Calculated properties

Q: What does SevenNet-l3i5 (machine-learned potential) give for Au3Ag2 in No. 12 ((001) in-plane biaxial strain of +2.4%, no out-of-plane cell relaxation)?
A: The E_strain is 14.71 meV atom⁻¹ and the average in-plane normal stress (+ tensile, − compressive) is 5.064 GPa.

Q: What does r2SCAN give for antifluorite Li2Te ((001) in-plane biaxial strain of -1.5%, no out-of-plane cell relaxation) (remark: without LO-TO splitting)?
A: The maximum zone-center phonon frequency (no LO-TO splitting) is 316 cm^-1.

Task: estimate the mTASK result for ZnSiN2 in No. 156.
Answer: m_h* (harmonic average over directions) 0.770 m_e

Task: estimate the SOGGA result for W3Ta in No. 166 (at the lattice parameters of W3Fe).
Answer: calculated electronic band gap 0.00 eV

Q: What does r2SCAN give for SrAuO2 in No. 12?
A: The θ_D^el is 272.6 K.

Task: estimate the BEEF-vdW result for Sc3CoIn2 in No. 123.
Answer: isotropic aggregate V_S 2.635 km s⁻¹ and θ_D^el 319.6 K

Q: What does HSE06 give for Mg4PtCuGe2 in No. 187 (remark: without LO-TO splitting)?
A: The maximum zone-center phonon frequency (no LO-TO splitting) is 313 cm^-1.

Q: What does PBEsol give for Rb2LaBiTeS3 in No. 6?
A: The bulk modulus B_0 is 34 GPa.

Q: What does r2SCAN give for HfIr2Si2 in No. 139?
A: The V/N is 15.3 Å^3/atom.

Task: estimate the PET-OMat-S (machine-learned potential) result for Cu2SiSe3 in No. 44 (at 0.5 GPa).
Answer: V/N 21.2 Å^3/atom

Task: estimate the PBEsol result for NaAlSe2 in No. 160.
Answer: C13 18.30 GPa, C33 94.59 GPa, C44 14.81 GPa, ν_VRH 0.278, v_L (polycrystal) 4.566 km s⁻¹ and isotropic aggregate V_S 2.532 km s⁻¹

Task: estimate the HSE06 result for Zn2C in No. 164 (remark: without LO-TO splitting).
Answer: maximum zone-center phonon frequency (no LO-TO splitting) 451 cm^-1

Task: estimate the PBEsol result for Zn2VO4 in No. 12 (remark: without LO-TO splitting).
Answer: maximum zone-center phonon frequency (no LO-TO splitting) 713 cm^-1

Q: What does HSE06 give for CaLaPdCu in No. 216?
A: The C44 is 21.29 GPa, the ν_VRH is 0.316, the v_L (polycrystal) is 3.732 km s⁻¹, the isotropic aggregate V_S is 1.937 km s⁻¹ and the θ_D^el is 224.4 K.

Q: What does PBEsol give for Au3Ag in No. 139?
A: The in-plane ρ_0 × λ (⊥ c) is 9.329 10⁻¹⁶ Ω m² and the ρλ product along [001] is 8.975 10⁻¹⁶ Ω m².

Q: What does PBEsol+D3 give for Te2As2Se in No. 166?
A: The bulk modulus B_0 is 54 GPa.

Task: estimate the SevenNet-0 (machine-learned potential) result for WIrCuAl3 in No. 10 (remark: doubtful: it relaxed to a cell whose proportions differ from the given one's by over 8%).
Answer: lowest optical phonon frequency at Γ (imaginary shown as negative) 74.02 cm^-1

Task: estimate the r2SCAN result for HfRhBi in F-43m.
Answer: formation enthalpy -0.74 eV per atom

Task: estimate the r2SCAN result for Hf3SnSe8 in No. 3.
Answer: V/N 25.5 Å^3/atom

Task: estimate the HSE06 result for AgCuZnPbSe4 in No. 82.
Answer: formation enthalpy -0.40 eV per atom

Task: estimate the HLE17 result for InGa3Te3Se in No. 156.
Answer: conduction-band effective mass 0.14 m_e

Q: What does EAM (force field) give for WMo2 in P-1 (+3% biaxial strain in the (010) plane) (remark: without LO-TO splitting)?
A: The maximum zone-center phonon frequency (no LO-TO splitting) is 275 cm^-1.

Task: estimate the HISS result for YCo2Ge2 in No. 69.
Answer: V/N 15.2 Å^3/atom

Q: What does BLYP give for NbP2 in C2/m?
A: The calculated electronic band gap is 0.00 eV.

Q: What does EV93 give for Sr4S3Se in No. 221?
A: The m_h* (harmonic average over directions) is 0.587 m_e.

Task: estimate the r2SCAN result for chalcopyrite CuInS2 (at 1.5 GPa).
Answer: V/N 20.8 Å^3/atom
In the lab, CuInS2 (I-42d) at ambient pressure shows a volume of 21.22 Å³/atom (diffraction).

Q: What does PET-OMAD-S (machine-learned potential) give for CdIn2O4 in No. 111?
A: The V/N is 17.3 Å^3/atom.
In the lab, CdIn2O4 (Fd-3m) shows a volume of 13.75 Å³/atom (diffraction).

Task: estimate the LDA result for CaMgCu in No. 107.
Answer: average Fermi velocity 5.304 10⁵ m/s

Q: What does PET-MAD-S 1.6+D3(BJ) (machine-learned potential) give for Ti2Pt2InBi in No. 122?
A: The Hill shear modulus is 47.07 GPa, the E_VRH is 126.0 GPa, the C11 is 186.9 GPa, the C12 is 105.2 GPa, the C13 is 100.7 GPa and the C33 is 183.5 GPa.

Q: What does GW (G0W0@r2SCAN) give for K2Cd2OSe2 in C2/m (+3% biaxial strain in the (010) plane)?
A: The calculated electronic band gap is 2.41 eV.

Q: What does r2SCAN give for La6In2NO in Fm-3m (on the lattice of La6Al2NO) (remark: doubtful)?
A: The electronic density of states near the Fermi level (within about 0.2 eV) is 0.472 states/eV per atom.

Q: What does r2SCAN+rVV10 give for NbPt3S8 in No. 164?
A: The formation enthalpy is -0.60 eV per atom.